First-principles data

We ran GW (G₀W₀@r2SCAN) on In3PAs2 in Pm (ordering with Pm symmetry, 44% of pairs unlike) (remark: doubtful: the k-mesh, or the interpolation on it, may be too coarse) and found that its computed Eg is 0.60 eV. When In3PAs2 (alloy, F-43m) is measured, the band gap is 0.7 eV (0 K, transmission edge and photoluminescence).

We ran rVV10 on SnMoS2Se2 in Pm (remark: without LO-TO splitting) and found that its highest Γ-point phonon frequency is 359 cm⁻¹.

We ran r2SCAN on Sc2VAsO8 in Amm2 (remark: doubtful) and found that its hole eff. mass (directional harmonic avg.) is 2.030 m_e.

We ran PET-OMat-S (machine-learned potential) on WCu5 in Amm2 (-3% biaxial strain in the (100) plane) and found that its E_strain is 25.86 meV/atom and its average in-plane normal stress (+ tensile, − compressive) is -11.81 GPa.

When AuTlI4 in C2/m (P = 1 GPa) is calculated with HSEsol, the computed direct band gap is 0.900 eV and the median energy of optical transitions is 2.781 eV.

We ran B1WC on PbMg2Se2Te in P3m1 and found that its computed Eg is 1.30 eV.

We ran r2SCAN on Ga3Al2AsNP3 in C222_1 (+1% isotropic strain within the (001) plane) and found that its cell length a is 5.367 Å, its b is 26.36 Å, its lattice parameter c is 5.262 Å, its ρ is 3.971 g/cm3, its mean distance to the closest neighbouring atom is 2.178 Å and its shortest As–neighbor distance in the first coordination shell is 2.451 Å.

When CoNi3Se4 in P-43m (-0.5% isotropic strain within the (110) plane) is calculated with PBEsol (remark: doubtful: differences from other cells or methods may come from unequal k-meshes, smearings or other settings), the MAE per atom (> 0 for easy axis) is 0.000 meV/atom and the magnetocrystalline anisotropy energy density (positive for an easy axis) is 0.001 MJ/m³.

When SrTiV2O8 in P-3m1 is calculated with GLLB-SC, the computed Eg is 4.24 eV.

We ran MACE-MPA-0 (machine-learned potential) on RuCu4Al5 in C2/m and found that its enthalpy of formation is -0.29 eV per atom.

When Ni3GaC in Pm-3m is calculated with AM05, the computed Eg is 0.00 eV.

When Ga3PAs2 in I-4m2 is calculated with PBE0, the computed Eg is 2.22 eV.

We ran PET-OMAD-S+D3(BJ) (machine-learned potential) on Al4Te2SeS in R3m and found that its lowest optical phonon frequency at Γ (imaginary shown as negative) is 27.26 cm⁻¹.

When TiFe3Al2 in P4/mmm is calculated with HSE06 (remark: doubtful: it includes the strain energy of another functional's geometry), the enthalpy of formation is -0.01 eV per atom.

We ran AM05 on Zr2N2Te in Immm (+1% isotropic strain within the (001) plane) and found that its strong optical absorption onset E_onset at 10 μm⁻¹ is 2.193 eV, its reflectance at 589 nm is 38.11 %, its index of refraction at 589 nm is 4.199, its extinction coefficient at 589 nm is 0.330, its index of refraction at 193 nm is 2.143 and its extinction coefficient at 193 nm is 1.761.

We ran PBEsol on Pt12Ag3Sn in P4/mmm and found that its N(E) within ~0.4 eV of EF is 0.814 states/eV per atom.

We ran PET-OMat-S (machine-learned potential) on AgCu2Ru5 in Cm (remark: without LO-TO splitting) and found that its highest Γ-point phonon frequency is 266 cm⁻¹.

We ran DD-RSH-CAM on AsOF in Cc (P = 2 GPa) and found that its computed direct band gap is 7.361 eV.

When 1T-PtS2 is calculated with BEEF-vdW (remark: doubtful: it relaxed to a cell whose proportions differ from the given one's by over 8%), the cell volume per atom is 21.6 Å³/atom. As measured, it has a volume of 18.26 Å³/atom (diffraction).

When CuO in P42/mmc (+0.75% biaxial strain in the (110) plane) is calculated with r2SCAN-L, the cell volume per atom is 11.0 Å³/atom. As measured, unstrained CuO (C2/c) has a volume of 9.85 Å³/atom (diffraction).

We ran DD-PBE0 on AlSH in P1 (same cell size and shape as GaSH) and found that its computed Eg is 3.30 eV.

We ran LDA (VWN)+U on Zr2TiVS8 in P-3m1 (at 4 GPa) and found that its computed Eg is 0.00 eV.

When Fe5Co2Pd in I-4m2 (+1.5% isotropic strain within the (001) plane) is calculated with SevenNet-0 (machine-learned potential) (remark: doubtful: it relaxed to a cell whose proportions differ from the given one's by over 8%), the cell volume per atom is 12.0 Å³/atom.

We ran r2SCAN on RbAlAsH in P6_3mc and found that its C33 is 55.53 GPa, its C44 is 23.32 GPa, its Poisson's ratio νH in the Hill approximation is 0.230, its longitudinal sound velocity vl (polycrystalline) is 4.580 km s⁻¹, its transverse wave speed cT in a polycrystalline solid is 2.712 km s⁻¹ and its Debye temperature derived from elastic moduli is 313.3 K.